| Compound | Space group | System | Method | Remark | Theoretical Eg [eV] | observed |
|---|---|---|---|---|---|---|
| NbInSr₂O₆ | P2₁/c, No. 14 | - | HSE | - | 5.34 | - |
| D022-Ni₃Ti | - | (100) surface plane, 5.3 Å thick | GGA-PBEsol | - | 0.00 | - |
| AcBr₂I | Cmcm, No. 63 | - | HISS | - | 4.13 | - |
| ScTiNi | Pnma | (001) surface, 3.7 Å film | HISS | - | 0.00 | - |
| Ti₂CdCaBa₂Se₈ | Pm, No. 6 | - | MN15 | - | 3.58 | - |
| NaLiCO₃ (lithium sodium carbonate) | P6₃/mmc, No. 194 | - | DD-r²SCANH | - | 7.65 | - |
| MoCoAs₂ | P6₃/mmc, No. 194 | (101̄0) surface plane, 11.8 Å thick | HSE | - | 0.00 | - |
| UAl₃ (uranium trialuminide) | Pm3̄m, No. 221 | (111) surface plane, 4.9 Å thick | r²SCAN | not the ground state | 0.00 | bulk UAl3 (Pm-3m): band gap 0 eV (a metal, no gap) |
| TiSc₄Sb₅ | I4/mmm, No. 139 | (001) surface plane, 14.4 Å thick | HSE | - | 0.00 | - |
| Au₄ZrSc₅ | P4/mmm, No. 123 | (110) surface plane, 4.7 Å thick | HSE | - | 0.00 | - |
| Zn₄Cd₆Se₂TeS₇ | Pm, No. 6 | - | HSE | - | 1.16 | - |
| Co₂Zr₂Sc₃ | - | (001)-cut slab, thickness t ≈ 15 Å (ordered-cell indices) | rev-vdW-DF2 | - | 0.00 | - |